GLLB-SC run on S2 Se1 Zn3 (#156), (11-20) biaxial strain, ε = -1.2% finished: directionally averaged hole effective mass (harmonic mean) = 0.395 m_0
PBE+U run on Ag1 Mn4 Na1 O8 (#7) finished: net magnetization = 1.00 μB per atom
PBE+D3(BJ) run on C2 Ge1 Si1 (#187), +0.5% [0001] uniaxial strain finished: static dielectric constant = 15.5
PET-OMAD-S (machine-learned potential) run on Sn2Cd2Se3Te (P4/mmm) finished: bulk modulus = 54 GPa
rSCAN run on Na2 S6 Te1 V3 (#189) (remark: doubtful: it includes the strain energy of another functional's geometry) finished: formation enthalpy = -1.10 eV per atom
PBE run on α-Si3N4, (0001) biaxial strain, ε = -2.4% finished: relative change in the (0001) interplanar spacing = 1.431 %
r2SCAN+D3(BJ) run on Cu3 Sn1 (#194) finished: D(E) averaged from about 0.2 eV below to about 0.2 eV above E_F = 0.243 states/eV per atom, VRH shear modulus G = 51.68 GPa, E_VRH = 137.4 GPa, relative energy vs. the Pmmn polymorph = -5.62 meV atom⁻¹, VRH Poisson's ratio = 0.330, longitudinal wave velocity of the polycrystalline aggregate = 4.661 km/s [experiment: Cu3 Sn1 (Pmmn): shear modulus 41.69 GPa (293 K, from Young's modulus and Poisson's ratio measured in compression); Cu3 Sn1 (phase not stated): Young's modulus 132 GPa, Poisson's ratio 0.299 (298 K)]
SevenNet-l3i5 (machine-learned potential) run on Co4 N1 (#221), +1.6% [111] uniaxial strain finished: mean atomic volume = 10.4 Å³ per atom
r2SCAN run on ε-FeSi, +1.6% axial strain along [111] at fixed cross-section (remark: without LO-TO splitting) finished: maximum zone-center phonon frequency (no LO-TO splitting) = 481 cm⁻¹ [experiment: unstrained FeSi (cubic B20, P213): highest zone-centre phonon 454 cm⁻¹ (single crystal, 4 K, far-infrared reflectivity)]
PBEsol run on Sc2YN3 (P-3m1), +0.5% biaxial strain in the (0001) plane finished: mean atomic volume = 12.3 Å³ per atom
r2SCAN run on Ag3 La1 Si2 (#191) finished: D(E) averaged from about 0.2 eV below to about 0.2 eV above E_F = 0.385 states/eV per atom
PBE run on C2 Pd1 Y1 (#38) finished: formation enthalpy = -0.25 eV per atom
PBE+U run on Li5 Ni4 O10 V1 (#166) finished: length of lattice vector a = 2.921 Å, lattice parameter c = 72.16 Å
PET-OMAD-S+D3(BJ) (machine-learned potential) run on Ga1 N1, under biaxial strain of +2.4% in the (10-10) plane, other dimensions fixed finished: lowest zone-centre optic mode frequency (negative when imaginary) = 131.7 cm⁻¹
r2SCAN run on Mo1 W1 (#40), (010) biaxial strain, ε = +0.8% finished: mean atomic volume = 16.2 Å³ per atom
r2SCAN run on Ag2 In4 Li1 Na1 S8 (#5), (001) biaxial strain, ε = +3% finished: CBM effective mass = 0.22 m_0